Computed values

Compound	Symmetry	System	Method	Remark	Result	measured
delafossite AgAlO2	R-3m	+0.8% biaxial strain in the (0001) plane	OFR2	-	atomic volume 11.1 Å³/atom	unstrained AgAlO2 (P63/mmc): volume = 11.09 Å³/atom (diffraction)
NbMo7	P4/mmm	-	r2SCAN+D3(BJ)+SOC	-	atomic volume 15.7 Å³/atom	-
Cl	P21/c	-	rVV10	doubtful	theoretical min. direct gap 1.859 eV	-
MgBeSn2P2As2	P1	-	HSE	-	heat of formation -0.31 eV/atom	-
bcc Mo	-	uniaxial [110] strain of +1%	r²SCAN	-	ρ_calc 10.16 g/cc; avg. NN distance rNN 2.719 Å; shortest Mo nearest-neighbour distance 2.719 Å; maximum first-shell bond length around molybdenum 2.744 Å; mean transverse normal strain -0.290 %	unstrained Mo (bcc, Im-3m): density = 10.22 g/cm³ (293 K)
Tl2AsBi	I-42d	-	r²SCAN	doubtful: two programs disagree under PBEsol; metallic, and in good metals electrons carry most of the heat; the lattice part leaves out scattering by electrons, so may be too high	c-axis κ_lat at 300 K 0.561 W/m·K	-
Na3Ag2AuC6	C2/m	-	evGW0@r2SCAN	-	theoretical bandgap 2.80 eV	-
Tl4SiGe3P4	Cm	-	optB86b-vdW	doubtful: it includes the strain energy of another functional's geometry	heat of formation 0.21 eV/atom	-
NbCoPb	F-43m	-	LDA	-	Hill-averaged Poisson ratio 0.318; longitudinal wave velocity of the polycrystalline aggregate 4.797 km s⁻¹; transverse elastic wave velocity in the polycrystal 2.478 km s⁻¹; Debye characteristic temperature from elastic data 317.9 K	-
rhombohedral Ca3SiO5	R3m	-	rigid-ion Morse (force field)	-	atomic volume 14.0 Å³/atom	volume = 13.10 Å³/atom (diffraction)
Rb2PdF3Br	Amm2	-	r²SCAN	-	bulk modulus K 21 GPa	-
BaRh2Si	R-3m	-	LDA	-	heat of formation -0.60 eV/atom	-